First-principles data

compound	symmetry	system	theory	remark	result	lab value
C3 Ta1 Ti1 W1	I4mm	-	DFT (PBE)	-	ρ 11.66 g/cm3; ⟨dNN⟩ 2.143 Å; unit-cell parameter a 3.107 Å; lattice parameter c 13.24 Å; average of the 6 shortest interatomic distances from the Ti site 2.199 Å	-
I1 P2 S4 Sc1	P4/mmm	-	AM05	-	DOS near EF (about ±0.2 eV) 0.282 states/eV per atom	-
O6 Sc2 Sr1 Ti1	R32	-	r2SCAN meta-GGA	-	atomic volume 12.6 Å³ per atom	-
As3 Cs5 Sr2	I4/mmm	(100)-plane biaxial strain: -0.75%	PET-MAD-S 1.6 (machine-learned potential)	-	E_strain 0.463 meV per atom; mean biaxial stress (tension positive) -0.246 GPa	-
Pt3CoGeSi3	Pm	-1.5% biaxial strain in the (001) plane, other dimensions held	rev-vdW-DF2	-	DOS near EF (about ±0.2 eV) 0.280 states/eV per atom	-
O2 V1	P42/mnm	with the lattice vectors of SnO2	PW91	-	calculated energy gap 0.00 eV	unstrained O2 V1 (monoclinic): band gap = 0.6 eV (semiconducting phase, approximate value)
HfV4C3	P63/mmc	+1% uniaxial strain along [0001]	PET-MAD-S 1.6 (machine-learned potential)	-	E_strain 1.080 meV per atom; uniaxial stress σ (positive in tension) 3.096 GPa	-
Cu1 In3	P4/mmm	with the lattice vectors of AgIn3	DFT (PBE)	-	⟨dNN⟩ 3.004 Å; average of the 12 shortest interatomic distances from the Cu site 3.039 Å	-
Bi4 I1 O4 P1	C2/m	(001) plane strained biaxially by +1.5%, remaining dimensions unchanged	DFT (PBEsol)	doubtful: the gap is so narrow that the bands may be inverted	hole conductivity effective mass (directional harmonic mean) 0.696 mₑ	-
Ag1 Co1	P3m1	↑↓↑↓ spin stacking of (11-20) planes	DFT (PBEsol)	-	atomic volume 13.6 Å³ per atom	-
Ca3 Cd1 La3 Pb1	R-3m	-	MACE-MPA-0 (machine-learned potential)	-	atomic volume 33.3 Å³ per atom	-
TlAlF4	I4/mcm	+0.75% biaxial strain in the (110) plane	DFT (PBEsol)	-	atomic volume 13.9 Å³ per atom	unstrained TlAlF4 (I4/mcm): volume = 14.11 Å³/atom (diffraction)
Ag1 Pt1	Pm-3m	-	DFT (PBEsol)	-	formation energy 0.19 eV atom⁻¹	-
B1 C1 O1 Sc1	-	sheet	DFT (PBEsol)	-	lowest zone-centre optic mode frequency (negative when imaginary) -133.1 cm⁻¹	-
ordered In0.5Ga0.5Se	P-6m2	-	HSE06@PBE	-	calculated direct gap Eg,dir 1.255 eV	-
MnPt6Ni5	P4/mmm	-	DFT (PBE)	-	calculated energy gap 0.00 eV	-
ordered MoS1.5Se0.5	P3m1	-	PBE+D3(BJ)	-	bulk elastic modulus 61 GPa	-
Al2 Co2 Cu3	R3m	(0001)-plane biaxial strain: +0.5%	DFT (PBEsol)	-	lattice strain perpendicular to the (0001) planes -0.293 %	-
Co9 Nb1 Ta2	P4/mmm	15 GPa	DFT (PBE)	-	atomic volume 11.3 Å³ per atom	-
O4 Pb3 Sn1	P4mm	-	rev-vdW-DF2	-	atomic volume 19.9 Å³ per atom	-
C4 Hf2 Mo1 Nb1	Cmm2	-	DFT-LDA	-	formation energy -0.20 eV atom⁻¹	-
ordered Si0.5Ge0.5NF	Cmmm	3 GPa	PBE+D3(BJ)	-	unit-cell parameter a 5.820 Å; b-axis length 7.195 Å; lattice parameter c 2.836 Å; ρ 4.662 g/cm3; ⟨dNN⟩ 1.870 Å; distance from N to its farthest first-shell neighbor 1.812 Å	-
ZrVS4	P-6m2	+0.5% biaxial strain in the (0001) plane	r2SCAN meta-GGA	-	DOS near EF (about ±0.2 eV) 0.171 states/eV per atom; spin polarization near the Fermi level 33.77 %; largest local magnetic moment (spin contribution) 1.064 Bohr magnetons	-
Mn1 O6 Sr2 Ti1	Fm-3m	-	TPSS	-	largest local magnetic moment (spin contribution) 2.536 Bohr magnetons	-